Pb$_{2}$Cd$_{2}$SSe$_{3}$ (Cm) was studied in GGA-PBEsol, where its computed lowest direct bandgap equals 0.692 eV. Sc4GeTe3 (Cmmm) (Immm order with 42% unlike pairs) was studied in GGA-PBEsol, where its formation enthalpy equals -1.15 eV per atom. Nb3AlN2 (P63/mmc) was studied in GGA-PBEsol, where its N(E) within ~0.4 eV of E$_{F}$ equals 0.555 states/eV per atom. Within r²SCAN, Zr$_{5}$Ru$_{4}$In (P4/mmm) (+2.4% [100] uniaxial strain, lateral dimensions fixed) is found to have an energy difference ΔE with respect to the unstrained lattice of 9.872 meV per atom and a uniaxial stress (tension positive) of 6.935 GPa. Within GGA-PBEsol, VCu3 (Pmmn) is found to have a N(E) within ~0.2 eV of E$_{F}$ of 0.544 states/eV per atom, a Voigt–Reuss–Hill shear modulus of 74.00 GPa, a Young's modulus (Voigt–Reuss–Hill average) of 195.6 GPa, a relative total energy (Fm-3m phase taken as zero) of -10.69 meV per atom, a Poisson's ratio (Hill) of 0.322 and an isotropic aggregate V$_{P}$ of 5.746 km/s. CaTiP2O8 (C2/m) (+3.6% biaxial strain parallel to (100)) was studied in GGA-PBEsol, where its optical transition energy (median) equals 7.805 eV and its mean in-plane stress (negative in compression) equals 5.992 GPa. Ta$_{5}$CrMn$_{6}$ (Immm) was studied in MACE-MPA-0 (machine-learned potential), where its formation enthalpy equals -0.21 eV per atom. Within r²SCAN, BaIrPtO$_{6}$ (P312) ((0001) plane strained biaxially by +1%) is found to have a maximum local spin moment of 1.361 μ_B, an energy difference ΔE with respect to the unstrained lattice of 1.822 meV per atom and a mean in-plane stress (negative in compression) of 2.062 GPa. C8H7BrO2Ru (P-1) (at 4 GPa) was studied in GW (G0W0@r2SCAN), where its computed bandgap equals 4.52 eV. Within MS1, FeTe$_{3}$ (P2$_{1}$/m) (keeping the TiTe$_{3}$ lattice) is found to have a N(E) within ~0.2 eV of E$_{F}$ of 0.645 states/eV per atom. Within GGA-PBEsol, Ag$_{2}$AuCu$_{5}$ (Cmmm) is found to have a N(E) within ~0.4 eV of E$_{F}$ of 0.277 states/eV per atom. PdTeO$_{3}$ (P2$_{1}$/m) ((001) biaxial strain, ε$_{∥}$ = +2%, ε$_{⊥}$ = 0) was studied in rev-vdW-DF2, where its optical transition energy (median) equals 4.340 eV, its energy difference ΔE with respect to the unstrained lattice equals 2.635 meV per atom and its mean in-plane stress (negative in compression) equals 1.635 GPa. plutonium diselenide (PuSe$_{2}$) (P4/nmm) ((001) biaxial strain, ε$_{∥}$ = +1.5%, ε$_{⊥}$ = 0) was studied in GGA-PBEsol, where its N(E) within ~0.2 eV of E$_{F}$ equals 2.170 states/eV per atom, its spin polarisation near the Fermi level equals 92.91 %, its maximum local spin moment equals 4.797 μ_B, its energy difference ΔE with respect to the unstrained lattice equals 6.370 meV per atom and its mean in-plane stress (negative in compression) equals 2.931 GPa. Within r²SCAN, Ti2TaC (P63/mmc) is found to have a unit-cell edge length a of 2.997 Å, a lattice parameter c of 14.69 Å, a density of 8.390 g cm⁻³, a mean nearest-neighbor separation of 2.329 Å, a shortest Ti–neighbor distance in the first coordination shell of 2.106 Å and a longest Ti bond length in the first coordination shell of 2.106 Å. C$_{18}$H$_{8}$B$_{2}$N$_{4}$O$_{4}$ (P-1) (2 GPa) was studied in optB86b-vdW (remark: doubtful), where its harmonic mean of the directional hole effective masses equals 0.927 m0. RhPtCu$_{2}$Al$_{2}$ (Fmm2) was studied in HSE, where its N(E) within ~0.2 eV of E$_{F}$ equals 0.343 states/eV per atom. Zr4Fe2Pt2SbAs3 (C2) (-3% biaxial strain in the (100) plane) was studied in PBEsol+DMFT, where its computed bandgap equals 0.86 eV. Within r2SCAN+rVV10, MgCeRu$_{2}$P$_{2}$ (P-3m1) is found to have an average volume per atom of 16.2 Å3/atom. CsBrF$_{2}$ (R-3m) was studied in r²SCAN, where its electron effective mass equals 1.27 m0. Within MACE-MPA-0+D3(BJ) (machine-learned potential), CS14 (R-3m) (at 1.5 GPa) (remark: doubtful: it relaxed to a cell whose proportions differ from the given one's by over 8%) is found to have an average volume per atom of 23.2 Å3/atom. In experiments on CS14 (R-3m) at ambient pressure, the volume is 25.30 Å³/atom (diffraction). Within PET-OMat-S (machine-learned potential), Mg$_{2}$ZnAl (Amm2) is found to have a Θ$_{D}$ (elastic) of 317.1 K. Mn$_{2}$Ga$_{3}$ (P-3m1) ((0001) plane strained biaxially by -2.4%) was studied in GGA-PBEsol, where its average volume per atom equals 13.7 Å3/atom. La$_{12}$AlSn$_{3}$ (P4/mmm) was studied in MACE-MPA-0 (machine-learned potential) (remark: without LO-TO splitting), where its highest Γ-point phonon frequency equals 146 cm-1. LaLiCdAs2 (P3m1) (+1.5% biaxial strain in the (0001) plane, other dimensions held) was studied in GGA-PBEsol, where its computed lowest direct bandgap equals 0.884 eV. Cs$_{4}$RbCuSb$_{2}$ (R-3m) (+1% uniaxial strain parallel to [1-100]) was studied in HSE, where its computed bandgap equals 1.16 eV. MoRh (P4/mmm) ((001) plane strained biaxially by -0.8%) was studied in PET-OMat-S (machine-learned potential), where its average volume per atom equals 14.6 Å3/atom. VWNi$_{8}$ (Pmmm) was studied in r²SCAN, where its unit-cell edge length a equals 2.539 Å, its b lattice parameter equals 3.541 Å, its lattice parameter c equals 12.48 Å, its density equals 10.42 g cm⁻³ and its mean nearest-neighbor separation equals 2.459 Å. Within GGA-PBEsol, FeIr$_{2}$Ga (Fm-3m) (6 GPa) is found to have a N(E) within ~0.2 eV of E$_{F}$ of 0.724 states/eV per atom, an average Fermi velocity of 2.451 10⁵ m/s, a spin polarisation near the Fermi level of -68.26 %, a Voigt–Reuss–Hill shear modulus of 92.96 GPa, a Young's modulus (Voigt–Reuss–Hill average) of 251.6 GPa and an elastic constant C$_{11}$ of 352.1 GPa. HfVMo$_{2}$N$_{4}$ (P3m1) was studied in r²SCAN, where its average volume per atom equals 10.1 Å3/atom. Within HSE, 3R-silver aluminum oxide (-0.75% uniaxial strain parallel to [11-20]) is found to have a lowest photon energy hν with α ≥ 10 μm⁻¹ of 4.220 eV, a R at 589 nm of 13.34 %, a n at 589 nm of 2.151, an optical extinction coefficient at a wavelength of 589 nm of 0.000, a n at 193 nm of 1.838 and an optical extinction coefficient at a wavelength of 193 nm of 1.268. C$_{16}$H$_{12}$O$_{2}$Se$_{9}$ (P-1) was studied in HSE06+D3(BJ) (remark: doubtful: it includes the strain energy of another functional's geometry), where its formation enthalpy equals 0.12 eV per atom. Within MACE-MPA-0 (machine-learned potential), TiCo$_{2}$P$_{2}$ (I4/mmm) is found to have a lowest zone-centre optic mode frequency (negative when imaginary) of 87.37 cm-1.